Simulation summary

Task: estimate the PET-OMAD-S (machine-learned potential) result for AgBCdHgSe4 (#82) (uniaxial [100] strain of +3%, laterally clamped).
Answer: energy difference ΔE with respect to the unstrained lattice 5.078 meV atom⁻¹ and uniaxial stress (tension positive) 2.289 GPa

Task: estimate the DFT-PBEsol result for BeMg3S2Se2 (R3m).
Answer: lowest optical-branch frequency at the BZ center (negative for an imaginary mode) 39.97 cm⁻¹, average ε_∞ 4.765, direction-averaged n(0) 2.183 and birefringence (n_e − n_o) -0.030

Task: estimate the DFT-r2SCAN result for Co4HfSc3 (#47).
Answer: total magnetic moment per atom 0.20 Bohr magnetons per atom

Q: What does DFT-r2SCAN give for Ti5Fe4Rh (P4/mmm) (remark: doubtful)?
A: The bulk modulus B_0 is 62 GPa.

Q: What does vdW-DF2 give for C4H8N10O8 (#2) (under biaxial strain of +3% in the (001) plane, other dimensions fixed)?
A: The computed VBM–CBM gap is 2.65 eV.

Task: estimate the PBEsol+DMFT result for CoLa3O (#221).
Answer: computed VBM–CBM gap 0.00 eV

Experimentally, Sc2O3 (monoclinic, C2/m) at ambient pressure has a density of 4.163 g/cm³.
Q: What does DFT-HSE06 give for B-type Sc2O3 (C2/m) (at 6 GPa)?
A: The lattice parameter along the a axis is 13.05 Å, the b lattice parameter is 3.162 Å, the c lattice constant is 7.915 Å, the density ρ is 4.277 g/cc, the nearest-neighbor distance averaged over all atoms is 2.051 Å and the smallest first-neighbour distance of scandium is 2.011 Å.

When Mn3Si (Fm-3m) at ambient pressure is measured, the band gap is 0 eV (a metal, no gap).
Q: What does DFT-r2SCAN give for trimanganese silicide (#223) (at a pressure of 4 GPa)?
A: The computed VBM–CBM gap is 0.00 eV.

Task: estimate the DFT-HSE06 result for ordered YSc0.5In0.5N2 (#47).
Answer: computed min. direct gap 1.752 eV

Task: estimate the DFT-r2SCAN result for Cd3S2Te4Zn3 (#6).
Answer: computed VBM–CBM gap 0.64 eV

Measurements on unstrained WS2 (2H, P63/mmc) find a band gap of 1.35 eV.
Q: What does DD-RSH-CAM give for 2H-tungsten disulfide (+3.6% shear, axes [11-20] and [1-100])?
A: The computed VBM–CBM gap is 1.70 eV.

Q: What does PET-OMat-S (machine-learned potential) give for chalcopyrite AgTe2Tl?
A: The bulk modulus B_0 is 33 GPa.